DFT results

PBEsol predicts that Ti2WB6 (R-3m, No. 166) (remark: without LO-TO splitting) has a highest Γ-point phonon frequency of 888 cm⁻¹.

r2SCAN gives TiPtAuZn (I-4m2, No. 119) an electronic DOS in a window of about ±0.2 eV centered on the Fermi energy of 0.672 states/eV per atom, an average Fermi velocity of 4.477 10⁵ m/s, a directionally averaged bare plasma frequency of 4.987 eV, a Drude plasma frequency for light polarized along c of 4.974 eV, a directionally averaged resistivity–mean free path product of 9.799 10⁻¹⁶ Ω m² and an in-plane ρλ product of 9.774 10⁻¹⁶ Ω m².

DD-RSH-CAM gives Ca2P2O7 (C2/m, No. 12) a calculated direct band gap of 10.11 eV.

As measured, LaVO4 (monoclinic monazite, P21/c) at ambient pressure has a band gap of 3.4 eV (powder, 300 K, diffuse reflectance). RS-DDH predicts that LaVO4 (P4/nbm, No. 125) (pressurized to 3 GPa) has a calculated bandgap of 4.5 eV.